First-principles data

Formula & Space group & System & Theory & Remark & Volume [Å³ per atom] & experiment \\
\hline
orthorhombic Nb4Pt3Rh & Pmmm & - & r²SCAN+rVV10 & - & 15.9 & - \\
tetragonal Cu2AlGaSe4 & I-4 & - & HSE06 & - & 22.2 & - \\
orthorhombic MoNiAg2Al6 & Amm2 & uniaxially strained by -2% along [100] & PBEsol & - & 14.7 & - \\
tetragonal Ti5MoRu4 & P4/mmm & - & MACE-MPA-0 (machine-learned potential) & - & 14.8 & - \\
VNi6Si & P4/mmm & +1.6% uniaxial strain along [100] & MACE-MPA-0 (machine-learned potential) & - & 11.1 & - \\
monoclinic ZrTi2PdNi3P4 & Pm & biaxially strained by -1.5% in the (001) plane & PBEsol & - & 13.6 & - \\
InGa6Sb7 & R3 & - & PBEsol & - & 29.4 & - \\
monoclinic RuIrAg3Al5 & Cm & - & PBEsol & - & 16.4 & - \\
tetragonal Fe2CoAlC & P4/mmm & - & HSE06 & doubtful & 11.1 & - \\
orthorhombic CsRbAgBi & Ama2 & - & SCAN & - & 41.8 & - \\
monoclinic Mg2Ni10As3P & C2 & biaxially strained by -1.5% in the (010) plane & HSE06 & - & 12.8 & - \\
D019 Fe3Ga & - & biaxially strained by -3% in the (0001) plane & PBEsol & - & 11.0 & unstrained Fe3Ga (Pm-3m): volume = 12.45 Å³/atom (diffraction) \\
LaPd3 & P63/mmc & - & optPBE-vdW & - & 19.3 & LaPd3 (Pm-3m): volume = 18.89 Å³/atom (diffraction) \\
orthorhombic In4GaAsSb4 & Imm2 & biaxially strained by +1.6% in the (001) plane & PET-OMat-S (machine-learned potential) & - & 34.3 & - \\
K5AgO2Se & P4/mmm & +2% uniaxial strain along [001] & r²SCAN+rVV10 & - & 28.0 & - \\
trigonal In4N2AsSb & P3m1 & - & LAK & - & 24.0 & - \\
Y2CuGe6 & Amm2 & +2% uniaxial strain along [010] & PBEsol & - & 19.1 & - \\
monoclinic C8H4As2 & P21/c & pressurized to 4 GPa & rVV10 & doubtful: the cell isn't fully relaxed & 11.7 & - \\
hexagonal Ti4GaC2O & P-6m2 & - & OFR2 & - & 11.6 & - \\
tetragonal MgAg2F8 & I422 & - & LDA & - & 11.7 & - \\
Na3LiS4 & Amm2 & - & SevenNet-0 (machine-learned potential) & doubtful: it relaxed to a cell whose proportions differ from the given one's by over 8% & 23.8 & - \\
Ag2SnSTe2 & P3m1 & - & MACE-MPA-0 (machine-learned potential) & - & 24.9 & - \\
trigonal Sn2TiS6 & P-31m & - & r²SCAN+rVV10 & - & 22.1 & - \\
tetragonal CoNi2Ga & P4/mmm & - & TM & - & 11.1 & - \\